## tetragonal Cu₂AlGaS₄ in I4̄, -3% biaxial strain in the (001) plane, other dimensions held
PBE+D3 results
calculated Eg: 1.46 eV

## NbMoS4 in Pmma, at 2 GPa
r²SCAN+SOC results
calculated Eg: 0.00 eV

## NbSiC2 in R3m
DFT (LDA) results
calculated Eg: 0.00 eV

## orthorhombic TiSiO₄ (titanium orthosilicate) in Cmmm
GW (G0W0 from PBE) results
calculated Eg: 2.79 eV

## hexagonal Nb₂VN₃ in P6̄m2, +2.4% biaxial strain in the (0001) plane
DFT (PBEsol) results
calculated Eg: 0.00 eV

## 1T-hafnium disulfide
HSE03 results
calculated Eg: 1.44 eV
measured: band gap = 2.02 eV (300 K, transmittance and thermoreflectance)

## rhombohedral Lu₂O₃ (lutetium oxide) in R3m
hybrid DFT (HSE06) results
calculated Eg: 4.36 eV
measured: Lu2O3 (cubic, Ia-3): band gap = 5.8 eV

## Ba2YNbO6 in P4/mmm
DFT (PBEsol) results
calculated Eg: 0.16 eV
measured: Ba2YNbO6 (Fm-3m): band gap = 3.8 eV (powder, diffuse reflectance)